MS2 predicts that Al$_{5}$Co$_{3}$Ti [Imm2] (on the lattice of TiPt3Al5) has a density of electronic states g(E) within roughly 0.2 eV on either side of the Fermi level of 0.823 states/eV per atom.
MS2 predicts that ScInSe2O8 [P-3m1] has a V/N of 17.1 Å3/atom.
DFT-r2SCAN predicts that CdH12TeO9 [R3] has a ΔE$_{f}$ of -1.10 eV atom⁻¹.
MACE-MPA-0 (machine-learned potential) gives Fe3Co3Pd2 [P4mm] a ΔE$_{f}$ of -0.03 eV atom⁻¹.
DFT-r2SCAN gives orthorhombic stannous sulfide [Pnma] (+0.8% biaxial strain in the (001) plane) a hole effective mass (harmonic mean over directions) of 0.522 m₀, a strain energy of 0.353 meV atom⁻¹ and a ⟨σ$_{∥}$⟩ (tension positive) of 0.289 GPa. In experiments on unstrained SnS (orthorhombic, Pnma), the hole mass is 0.95 m_e (density-of-states).
rev-vdW-DF2 predicts that Zr$_{2}$I$_{4}$BrCl [Pm] (at 6 GPa) has a V/N of 28.5 Å3/atom.
DFT-r2SCAN predicts that PbSb$_{3}$ [R$\bar{3}$m] has a V/N of 32.6 Å3/atom.
rev-vdW-DF2 predicts that Pt$_{2}$NbSSe$_{5}$ [P3m1] has a V/N of 21.2 Å3/atom.
DFT-HSE06 gives hexagonal WO3 [P6/mmm] (-1% biaxial strain in the (11-20) plane) an a-axis lattice constant of 7.321 angstrom, a unit-cell parameter c of 3.752 angstrom, a mass density of 6.588 g cm⁻³, an avg. NN distance r$_{NN}$ of 1.885 angstrom, a minimum distance from W to its nearest neighbors of 1.876 angstrom and a longest W bond length in the first coordination shell of 1.903 angstrom. When unstrained WO3 (P6/mmm) is measured, a = 7.298, c = 3.899 Å (powder, diffraction). When unstrained WO3 (monoclinic, P21/c) is measured, the density is 7.2 g/cm³.
MACE-MPA-0 (machine-learned potential) predicts that Cu3BiS4 [P-43m] (remark: without LO-TO splitting) has a highest optical phonon frequency at Γ of 261 cm-1.
MS-PBEl predicts that Ag$_{3}$Cd [Pm$\bar{3}$m] has a density of electronic states g(E) within roughly 0.2 eV on either side of the Fermi level of 0.265 states/eV per atom and an avg. Fermi velocity v$_{F}$ of 12.99 10⁵ m/s.
DFT-r2SCAN predicts that GaFeMo [Imm2] (spins 120° spiral) (remark: doubtful: it relaxed to a cell whose proportions differ from the given one's by over 8%) has a density of electronic states g(E) within roughly 0.4 eV on either side of the Fermi level of 0.605 states/eV per atom, a largest local magnetic moment (spin contribution) of 2.176 Bohr magnetons and an energy relative to the FM-initialized state of -73.66 meV per Fe atom.